Calculated properties

α-BaZn₂As₂ (Pnma, No. 62)
functional: r2SCANh
theoretical band gap: 0.95 eV
expt.: BaZn2As2 (tetragonal ThCr2Si2-type (beta), I4/mmm): band gap = 0.23 eV (ceramic, four-probe dc conductivity)

alpha-AgGaO2 (R-3m)
functional: PBE0
isotropic shear modulus: 48.4 GPa
isotropic Young's modulus: 132 GPa
isotropic Poisson's ratio: 0.360
elastic constant C11: 254 GPa
elastic constant C12: 92.7 GPa
elastic constant C13: 76.9 GPa

uranium trisilicide (USi₃) (Pm3̄m, No. 221)
functional: optB88-vdW
energy of formation: -0.26 eV per atom
expt.: formation enthalpy = -130.5 kJ/mol (cubic, 298 K)

monazite neodymium(III) phosphate
functional: RPBE
lattice constant a: 6.501 Å
lattice constant b: 7.133 Å
lattice constant c: 8.299 Å
cell angle β: 125.26 degrees
expt.: b = 6.956 Å (powder X-ray diffraction, on the paper's own axes)

Sr2AlNbO6 (Fm-3m)
functional: HSE06+D3
theoretical least direct gap: 4.66 eV

HoVO4 (I41/amd)
functional: r2SCAN0
bulk modulus: 155 GPa
expt.: bulk modulus = 143 GPa (powder, high-pressure X-ray diffraction in argon)

hexagonal perovskite Ba₃MgSb₂O₉
functional: revPBE
lattice constant a: 5.966 Å
lattice constant c: 14.766 Å
expt.: a = 5.844, c = 14.409 Å (diffraction)

Ni2In-type MnPtGa
functional: r2SCAN+D4
net moment: 1.35 μB per atom
expt.: saturation moment per atom = 0.8767 μB (Ni2In type, powder, 4 K, VSM magnetometry)